First-principles data

With hybrid DFT (HSE06), we obtain for Ba2 In1 Mg3 (R-3m, #166) (remark: without LO-TO splitting) a maximum zone-center phonon frequency (no LO-TO splitting) of 211 cm⁻¹.

Calculations on As1 O6 Sb1 Sc2 (R3m, #160) (-0.8% biaxial strain parallel to (10-10)) with DFT-PBEsol (remark: without LO-TO splitting) yield a maximum zone-center phonon frequency (no LO-TO splitting) of 749 cm⁻¹.

In experiments on unstrained BaTiO3 (Amm2), the highest zone-centre phonon is 532 cm⁻¹ (Raman scattering). With DFT (r2SCAN), we obtain for BaTiO3 (Amm2) (+3.38% shear strain between [100] and [001]) (remark: without LO-TO splitting) a maximum zone-center phonon frequency (no LO-TO splitting) of 559 cm⁻¹.

With hybrid DFT (HSE06), we obtain for Au1 Ga1 Sc1 Ti1 (P4mm, #99) (remark: without LO-TO splitting) a maximum zone-center phonon frequency (no LO-TO splitting) of 228 cm⁻¹.

Calculations on Cs1 Lu1 Se1 Te1 (R3m, #160) with DFT-PBEsol (remark: without LO-TO splitting) yield a maximum zone-center phonon frequency (no LO-TO splitting) of 157 cm⁻¹.

Calculations on B19 WIr (Pmma) with PET-OMat-S (machine-learned potential) (remark: without LO-TO splitting) yield a maximum zone-center phonon frequency (no LO-TO splitting) of 176 cm⁻¹.

With DFT-PBEsol, we obtain for CuRhO2 (P63/mmc) (remark: without LO-TO splitting) a maximum zone-center phonon frequency (no LO-TO splitting) of 692 cm⁻¹.

Calculations on AuGePSe (R3m) with DFT-PBEsol (remark: without LO-TO splitting) yield a maximum zone-center phonon frequency (no LO-TO splitting) of 391 cm⁻¹.